First-principles data

compound  symmetry  case  functional  remark  atomic volume [Å^3/atom]  lab value
C6H3I3  P212121  at 1.5 GPa  rev-vdW-DF2  -  17  C6H3I3 (P212121) at ambient pressure: volume = 18.62 Å³/atom (161 K, diffraction)
C10H4N2S2  P2_1/c  ε_biax = +2% in the (010) plane  HSE06+D3(BJ)  -  13  unstrained C10H4N2S2 (P21/c): volume = 12.86 Å³/atom (293 K, diffraction)
Sc2InAl2N5  P-1  -  PBEsol  -  10  -
Pb2Sn3HgTe6  C2/m  -  PBEsol  -  31  -
LaSnO2Br  I4mm  -  PBEsol  -  20  -
Ta7Co6  R-3m  +2% uniaxial deformation along [0001]  PBEsol  -  14  -
S  P3_221  -  rev-vdW-DF2  doubtful: it relaxed to a cell whose proportions differ from the given one's by over 8%  23  S (Fddd): volume = 25.78 Å³/atom (diffraction)
PdSe  P63mc  -  rVV10  -  23  PdSe (P42/mbc): volume = 19.50 Å³/atom (153 K, diffraction)
ordered Mg0.5Zn0.5WO4  P2  -  CHGNet 0.3.0 (machine-learned potential)  -  12  -
Mn2Cd5Ga  Pbam  -  HSE06  -  20  -
palmierite-type Sr3V2O8  -  ε_biax = +3% in the (0001) plane  PBEsol  -  14  unstrained Sr3V2O8 (R-3m): volume = 14.10 Å³/atom (diffraction)
KAgPtF6  P312  -  r2SCAN  -  17  -
W2CoCuAl4  R-3m  -  r2SCAN  -  14  -
La2TiZnAs2O2  P-4m2  +1.5% uniaxial strain along [100]  PET-MAD-S 1.6 (machine-learned potential)  -  19  -
Hg3SSe2  P3m1  +1% uniaxial deformation along [0001]  GAM  -  31  -
InAl3P3N  Pmm2  -  PET-MAD-S 1.6 (machine-learned potential)  -  19  -
CrSCl  Pmmn  -1% biaxial strain in the (001) plane  rev-vdW-DF2  -  20  -
NaScTe2  R-3m  -  r2SCAN  -  29  -
La4SnSe3  I4/mmm  -2.25% uniaxial deformation along [110]  PBEsol  -  29  -
Ir2HgGa  Fm-3m  -  PET-OMAD-S (machine-learned potential)  -  15  -
Sc3Ti3Rh4In6  Amm2  -  PBEsol  -  18  -
AgZn2GaO4  Fmm2  -  PBEsol  doubtful: it relaxed to a cell whose proportions differ from the given one's by over 8%  13  -
CuSnSb  I4mm  -  rVV10  -  23  -
rock salt GaTe  -  pressure: 2 GPa  optB88-vdW  -  25  GaTe (C2/m) at ambient pressure: volume = 29.94 Å³/atom (diffraction)
W3Mo4  I4/mmm  -  optPBE-vdW  -  16  -
W3ZrS6Te2  Imm2  -2% uniaxial deformation along [001]  HSE06+D3(BJ)  -  19  -
LaLi5  F-43m  -  vdW-DF-cx  -  23  -
Pb2MoO5  I4mm  -  MACE-MPA-0+D3(BJ) (machine-learned potential)  -  19  Pb2MoO5 (C2/m): volume = 17.19 Å³/atom (293 K, diffraction)
C14H12O8S4  P-1  -  r²SCAN+D3(BJ)  -  11  volume = 11.43 Å³/atom (100 K, diffraction)
MgBi4O8  P-1  -  r²SCAN+D3(BJ)  -  15  -
CuAlF6  P3  -  SevenNet-l3i5 (machine-learned potential)  -  12  -
ordered Hf0.5Zr1.5PbAs  P3m1  -  PBEsol  -  22  -